PBE run on elemental silicon-XII (remark: doubtful) finished: shear modulus (Hill average) = 61.04 GPa, Young's modulus (Hill average) = 146.2 GPa, Poisson's ratio (Hill average) = 0.197, Vickers hardness (empirical estimate) = 9.216 GPa, longitudinal speed of sound in a polycrystal = 7.949 km/s, transverse speed of sound in a polycrystal = 4.881 km/s [experimental value: Si (Fd-3m): shear modulus = 64.1 GPa, Vickers hardness = 12 GPa, longitudinal speed of sound = 9.04 km/s, transverse speed of sound = 5.35 km/s (298 K, isotropic average from elastic moduli); Si (amorphous): Poisson's ratio = 0.22 (298 K); Si (phase not stated): Young's modulus = 164 GPa (polycrystal, indentation modulus, as-grown fluidized-bed granules, nanoindentation)]
r²SCAN run on Cd2HgTe3 (I-4m2) finished: shear modulus (Hill average) = 14.03 GPa, Young's modulus (Hill average) = 37.71 GPa, elastic constant C11 = 63.27 GPa, elastic constant C12 = 22.86 GPa, elastic constant C13 = 34.67 GPa